{"formula": "Br3 H2 I1 Sc2", "sg": "P3m1", "xc": "HISS", "calculated band-gap energy [eV]": 3.35}
{"formula": "hexagonal MoP", "lab value": "volume = 14.35 Å³/atom (diffraction)", "xc": "DFT (PBEsol)", "cell volume per atom [Å^3/atom]": 14.1}
{"formula": "Cd1 N2 Si1", "sg": "I-42d", "case": "at 10 GPa", "xc": "BEEF-vdW", "cell volume per atom [Å^3/atom]": 11.5}
{"formula": "Ge2 Mn1 Se4", "sg": "R-3m", "case": "at 3 GPa", "xc": "rVV10", "lowest zone-centre optic mode frequency (negative when imaginary) [1/cm]": 41.43}
{"formula": "Ga1 N4 Sc3", "sg": "Cmmm", "xc": "HSE06 hybrid DFT", "calculated smallest direct gap [eV]": 1.586}
{"formula": "As4 Mg1 Si2 Zn1", "sg": "I-4", "xc": "TM", "formation energy from the elements [eV/atom]": -0.21}
{"formula": "ZnAlBS4", "sg": "I-4", "xc": "DFT (PBEsol)", "calculated smallest direct gap [eV]": 3.037}
{"formula": "Pb1 Se4 Zn3", "sg": "R3m", "xc": "HISS+SOC", "calculated band-gap energy [eV]": 1.30}
{"formula": "Hg3 Se1 Te3 Zn1", "sg": "R3m", "xc": "PET-OMAD-S (machine-learned potential)", "formation energy from the elements [eV/atom]": -0.20}
{"formula": "Al1 As1 Ga3 N3", "sg": "P3m1", "xc": "r2SCAN+SOC", "DOS near E_F (about ±0.2 eV) [states/eV per atom]": 0.105}
{"formula": "As1 Be4 Na4 P3", "sg": "I4mm", "xc": "GW (G0W0 from r2SCAN)", "calculated band-gap energy [eV]": 2.52}
{"formula": "N4 Nb2 W1 Zr1", "sg": "P3m1", "xc": "HSE06 hybrid DFT", "calculated band-gap energy [eV]": 0.00}
{"formula": "Hf2 Mo1 Tl1", "sg": "Cmmm", "xc": "HSE03", "cell volume per atom [Å^3/atom]": 20.3}
{"formula": "Au1 H3 Sr1", "sg": "R3m", "xc": "SG4", "cell volume per atom [Å^3/atom]": 13.5}
{"formula": "Zr2As", "sg": "I4/mmm", "case": "at 16 GPa", "xc": "SevenNet-l3i5 (machine-learned potential)", "remark": "without LO-TO splitting", "highest-frequency Γ mode without LO–TO splitting [1/cm]": 296}
{"formula": "Cu1 Ge1 Ti2", "sg": "P4/mmm", "case": "+1% biaxial strain parallel to (001)", "xc": "r2SCAN meta-GGA", "out-of-plane strain ε_⊥ for the (001) orientation [%]": -1.262}
{"formula": "Ge1 La2 Ru2 Si1", "sg": "P4mm", "case": "at 6 GPa", "xc": "r2SCAN meta-GGA", "DOS near E_F (about ±0.2 eV) [states/eV per atom]": 0.728}
{"formula": "rock-salt CaSe", "sg": "Fm-3m", "lab value": "band gap = 3.85 eV (NaCl structure, 2 K, indirect, X-Gamma)", "xc": "evGW0@r2SCAN", "calculated band-gap energy [eV]": 3.85}
{"formula": "As3 Ga3 In2 P2", "sg": "Imm2", "case": "-1% biaxial strain parallel to (001)", "xc": "r2SCAN meta-GGA", "lowest zone-centre optic mode frequency (negative when imaginary) [1/cm]": 50.80}
{"formula": "Al2 Ba1 Bi2 O7", "sg": "R32", "case": "-1.5% biaxial strain parallel to (0001)", "xc": "MACE-MPA-0 (machine-learned potential)", "lowest zone-centre optic mode frequency (negative when imaginary) [1/cm]": -55.35}
{"formula": "Cd1 Cu2 Mg3", "sg": "P4/mmm", "xc": "PET-OMAD-S (machine-learned potential)", "bulk modulus B [GPa]": 61}
{"formula": "β-Si3N4", "sg": "P63/m", "case": "+1.12% shear strain between [0001] and [11-20]", "lab value": "unstrained Si3N4 (P63/m): highest zone-centre phonon = 1047 cm⁻¹ (Raman)", "xc": "r2SCAN meta-GGA", "remark": "without LO-TO splitting", "highest-frequency Γ mode without LO–TO splitting [1/cm]": 1069}
{"formula": "C1 Si1", "sg": "Cmmm", "case": "+0.8% biaxial strain parallel to (001)", "lab value": "unstrained C1 Si1 (4H, P63mc): density = 3.22 g/cm³ (298 K, from lattice parameters)", "xc": "r2SCAN+D3(BJ)", "unit-cell parameter a [angstrom]": 3.821, "unit-cell edge length b [angstrom]": 9.703, "unit-cell edge length c [angstrom]": 3.134, "mass per unit volume [g/cm^3]": 2.292, "mean NN distance [angstrom]": 1.623, "min. C–1NN distance [angstrom]": 1.372}
{"formula": "Al1 Zn8", "sg": "I4/mmm", "xc": "HSE03", "DOS near E_F (about ±0.2 eV) [states/eV per atom]": 0.268}